First-principles data

| formula | symmetry | system | theory | remark | result | measured |
|---|---|---|---|---|---|---|
| Sc3Al2InN6 | C2/m | - | LDA | - | density 5.219 g/cm³; mean distance to the nearest neighbour 2.101 Å; lattice constant a 13.44 Å; lattice constant b 3.093 Å; lattice constant c 6.115 Å; β of the conventional cell 104.0 ° | - |
| AlNaTe₂ | Amm2 | Bi atom occupying a Te lattice site (Bi_Te) (4-fold site), 1 in 18 | LDA | - | density of states within about 0.4 eV of the Fermi level 0.362 states/eV per atom | - |
| Al₂GaInSc₈N₁₂ | P1̄ | - | r2SCAN | - | volume 10.8 Å³ per atom | - |
| TiZrHfGeO₈ | I4̄ | - | MACE-MPA-0 (machine-learned potential) | doubtful: the cell and its end members may not have kept one structure | energy of mixing from HfZrTi2O8 and HfZrGe2O8 in the I-4 structure -1.657 meV/atom | - |
| NbMnP₂(101̄0) surface | P3̄m1 | 11.5 Å film | PBE | - | net moment 0.67 μB per atom | - |
| SnGeO₄(010) surface | Cmmm | 10.0 Å film | HSE06 | - | ionization potential 8.31 eV | - |
| SnGeSe₂ | - | atomically thin sheet | revPBE | doubtful: it relaxed to a cell whose proportions differ from the given one's by over 8% | ionization potential 4.69 eV | - |
| Tl₂Au | I4/mcm | - | PBE | - | density of states within about 0.4 eV of the Fermi level 0.441 states/eV per atom | - |
| B3 AlP | - | - | LAK | - | calculated widest gap near the Fermi level 2.408 eV; calculated gap between filled and empty levels 2.408 eV | band gap = 2.49 eV (zincblende, 0 K, indirect) |
| B4 MgSe(112̄0) surface | - | 6.3 Å film | HSE06@PBE | - | ionization potential 6.68 eV | - |
| GeSiO₄ | P4̄2₁m | neutral Si on the Ge site (Si_Ge), 24-atom cell | PBEsol | - | mean outward shift of the defect site's first shell of neighbours -0.066 Å; largest shift of a host atom 0.084 Å | - |
| ZrHfAs₂Br₂ | P2/m | atomically thin sheet, 1 layer | MACE-MPA-0 (machine-learned potential) | doubtful: it includes the strain energy of another functional's geometry | energy of formation -0.87 eV per atom | - |
| PtHfSe₂Te₂ | P3m1 | neutral Hf-site vacancy (V_Hf), 24-atom cell, from the pure elements | r2SCAN+D3(BJ) | - | defect formation energy 5.19 eV | - |
| BiNaS₂(112̄0) surface | R3̄m | 8.1 Å film | PBEsol | doubtful: it includes the strain energy of another functional's geometry | surface energy 0.44 J/m² | - |
| In₂CoTi₅N₂ | I4/mmm | - | PBEsol | not the ground state | volume 13.7 Å³ per atom | - |
| MnYSi(100) surface | P4/nmm | 3.9 Å film | PET-OMat-S (machine-learned potential) | - | surface energy 1.50 J/m² | - |
| SnSiO4 | I41/amd | (110) surface, 4.6 Å film | HSE06@PBE | - | calculated smallest direct gap 3.237 eV | - |
| InKTe₂(101) surface | I4/mcm | 11.1 Å film | HSE06 | - | ionization potential 5.23 eV | - |
| β-MoSi2 | P6222 | - | SCAN | - | calculated band gap 0.24 eV | - |
| SnSSe | Pm | sheet, 2 layers | HSE06@PBE | - | calculated band gap 1.48 eV | SnSSe (alloy, P-3m1): band gap = 1.59 eV (nanostructure, diffuse reflectance) |
| Ta4C5 | I4/m | (001) surface, 6.6 Å film | PBE | - | density of states within about 0.2 eV of the Fermi level 0.298 states/eV per atom | - |
| AlGaSbAs | I2₁2₁2₁ | - | PBE | - | energy of formation -0.27 eV per atom | - |
| Al7GaTe3Se3S2 | Pm | - | r2SCAN | doubtful: it includes the strain energy of another functional's geometry | energy of mixing from Ga8Te3Se3S2 and Al8Te3Se3S2 in the Pm structure -5.960 meV/atom | - |
| rutile VO₂(100) surface | - | 9.1 Å film | LDA | - | surface energy 1.01 J/m² | - |
| cuprostibite (Cu₂Sb) | - | Ge atom occupying a Sb lattice site (Ge_Sb), 1 in 8 | r2SCAN | - | lattice constant a 3.969 Å; lattice constant c 6.035 Å; mean distance from the doped site to its 9 nearest neighbours 2.652 Å; change in volume per atom -1.896 % | - |
| ZrAsPS₆ | Pm | - | PBE | - | mean distance from P to its 4 nearest neighbours 2.135 Å; mean distance from As to its 4 nearest neighbours 2.252 Å | - |
| MnP-type PtGe(010) surface | - | 3.7 Å film | PBEsol | - | density of states within about 0.2 eV of the Fermi level 0.304 states/eV per atom | - |
| GeSi2N4 | Cc | neutral N interstitial, 28-atom cell | PBEsol | - | net spin moment of the cell 1 μB; largest spin moment on one atom 0.298 μB | - |
| SnGe | P3m1 | In atom occupying a Sn lattice site (In_Sn) (site 2 of 4), under +1% of biaxial strain in the (0001) plane, 6.25% In | HSE06 | doubtful | net spin moment of the cell 0.500 μB; largest spin moment on one atom 0.081 μB | - |
| MoTaSe₄ | P6̄m2 | I atom occupying a Se lattice site (I_Se) (next to 3 Mo), 1 in 16 | rVV10 | - | density of states within about 0.4 eV of the Fermi level 0.408 states/eV per atom | - |
| TiSiO4 | Cmmm | (100) surface, 15.7 Å film | LDA | - | electron affinity 6.99 eV | - |
| spinel Rh₂CuS₄ | - | - | PET-OMat-S (machine-learned potential) | - | volume 17.1 Å³ per atom | volume = 16.76 Å³/atom (diffraction) |